Simulation summary

Calculations on the (110) surface of Fe2CoNi2 in I4mm (3.5 Å film) with DFT (PBEsol) yield a calculated VBM–CBM gap of 0.0 eV. Calculations on Pb2ZrTiO6 in I4mm with DFT (PBEsol) yield a calculated VBM–CBM gap of 2.2 eV. Calculations on a (110) slab of SrS (strontium monosulfide) (about 8 Å thick) with SCAN yield a calculated VBM–CBM gap of 2.8 eV. Experiment gives WSSe (P3m1) an optical gap of 1.84 eV (film, 1 layer, photoluminescence band centre). Calculations on a sheet of WSSe in P-3m1 (4 layers) with r²SCAN+rVV10 yield a calculated VBM–CBM gap of 1.0 eV. Measurements on Si0.5Ge0.5 (alloy, amorphous) find an optical gap of 1.43 eV (film, hydrogenated a-Si,Ge:H, about 50 at.% Ge, magnetron sputtered, Tauc plot). With PBE0@PBE, we obtain for zinc-blende SiGe (110) (15.7 Å film, hydrogen-capped) a calculated VBM–CBM gap of 2.1 eV. Calculations on LaScGe2Si2 in #3 with DFT (PBE) yield a calculated VBM–CBM gap of 0.0 eV. With DFT (PBEsol), we obtain for Y2In2AlN5 in #12 a calculated VBM–CBM gap of 1.4 eV. With PBE0, we obtain for Al2CTe (11-20) in #160 (10.8 Å film) a calculated VBM–CBM gap of 1.9 eV. Calculations on Si2CGe (11-20) in #156 (6.9 Å film) with DFT (PBE) (remark: doubtful: the gap is so narrow that the bands may be crossed or inverted) yield a calculated VBM–CBM gap of 0.1 eV. With HSE06@PBE, we obtain for Al3B2P5 (100) in #44 (3.6 Å film) a calculated VBM–CBM gap of 2.2 eV. Calculations on HgZn2Se3 (100) in #44 (4.1 Å film) with DFT (PBEsol) yield a calculated VBM–CBM gap of 1.9 eV. Experiment gives bulk Cu3Pt (ordered L1_2, Pm-3m) a band gap of 0 eV (metallic, no gap). Calculations on the (111) surface of Cu3Pt in Pm-3m (10.6 Å film) with DFT (PBEsol) yield a calculated VBM–CBM gap of 0.0 eV. With r²SCAN+D4, we obtain for BiSbS3 in #8 a calculated VBM–CBM gap of 0.6 eV. With HSE03, we obtain for NiClI in R3m a calculated VBM–CBM gap of 1.8 eV. Experimentally, bulk RuSi (P213) has a band gap of 0.31 eV (activated resistivity). With hybrid DFT (HSE06), we obtain for B20 ruthenium monosilicide (001) (9.5 Å film) a calculated VBM–CBM gap of 0.0 eV. Calculations on the (110) surface of ScGaAl2P4 in P4/mmm (7.7 Å film) with DFT (r2SCAN) yield a calculated VBM–CBM gap of 0.0 eV. Calculations on Hf2Sn2SeS7 in #1 with hybrid DFT (HSE06) yield a calculated VBM–CBM gap of 0.7 eV. When bulk YIn3 (L1_2, Pm-3m) is measured, the band gap is 0 eV (a metal, no gap). With DFT (r2SCAN), we obtain for L12 YIn3 (111) (10.5 Å film) a calculated VBM–CBM gap of 0.0 eV. Calculations on GeSiC (010) in #12 (5.1 Å film) with DFT (PBE) yield a calculated VBM–CBM gap of 0.0 eV. With PW91, we obtain for Ge5Si (100) in #44 (8.1 Å film, hydrogen-capped) a calculated VBM–CBM gap of 1.0 eV. As measured, Mo2S3Se (alloy, P63/mmc) has an optical gap of 1.79 eV (1 layer, photoluminescence). With HSE06@PBE, we obtain for an ultrathin sheet of Mo2S3Se in #12 (2 layers) a calculated VBM–CBM gap of 1.8 eV. In experiments on CdTe (F-43m), the band gap is 1.5 eV (bulk). With HSE06@PBE, we obtain for zinc-blende cadmium(II) telluride a calculated VBM–CBM gap of 1.5 eV. Calculations on GeSiO4 in #113 with GLLB-SC yield a calculated VBM–CBM gap of 5.1 eV. Calculations on a (11-20) slab of ScInN2 (about 8 Å thick ({110} on the underlying cubic axes)) with rev-vdW-DF2 yield a calculated VBM–CBM gap of 0.0 eV.